Calculated properties

Compound, Symmetry, Method, Remark, Calculated bandgap energy [eV], experiment
orthorhombic Cu2MoO4, Fddd, r2SCAN+U+rVV10, -, 1.7, -
tetragonal Nb5Cu4Si4, I4/m, r²SCAN, -, 0.0, -
rhombohedral GeTe, -, HSE06, -, 0.8, band gap = 0.6 eV (distorted rock salt)
monoclinic Li2PbO3, C2/c, HSE06, -, 2.3, -
orthorhombic Ca3MgTe4, Cmmm, HSE06, -, 2.2, -
Sr2MgH6, P-3m1, r²SCAN, -, 3.3, -
rhombohedral ScAsO3, R3c, HSE06, -, 2.2, -
tetragonal Ti2NbZn, P4/mmm, r²SCAN, -, 0.0, -
monoclinic Mg2Nb2O7, P21/c, HSE06, -, 4.6, -
tetragonal Ag2CdSnTe4, I-42m, r2SCAN+rVV10, -, 0.1, -
Mn3Pt7, Cmmm, r²SCAN, -, 0.0, -
triclinic C6H4P4N2F8, P-1, GW (G0W0 from r2SCAN), -, 7.0, -
hexagonal Hf2TiN3, P63mc, r²SCAN, -, 0.0, -
monoclinic Cd2As2O7, C2/c, HSE06, -, 3.7, -
tetragonal CuBe2GaSe4, I-42m, HSE06, -, 2.8, -
tetragonal WSi2, I4/mmm, r²SCAN, -, 0.0, "WSi2 (hexagonal, P6222): band gap = 0.4 eV (film, resistivity vs temperature)"
tetragonal Ca4SnS5, I4/mmm, G0W0 with spin-orbit coupling, -, 0.9, -
monoclinic AgSn3Te4, P2/c, HSE06, -, 0.0, -
rhombohedral TlSmS2, R-3m, r2SCAN+rVV10, 4f levels left out, 1.8, -
GdMnO3, Pnma, r2SCAN+U, -, 0.5, band gap = 1.2 eV (UV-visible absorption)
orthorhombic Ti2NbB4, Immm, r²SCAN, -, 0.0, -
tetragonal CsLiCdTe2, I-4m2, HSE06, -, 2.4, -
La12Co6Ag, Im-3, r²SCAN, -, 0.0, -
trigonal BaBPO5, P3221, r2SCAN0, -, 8.8, -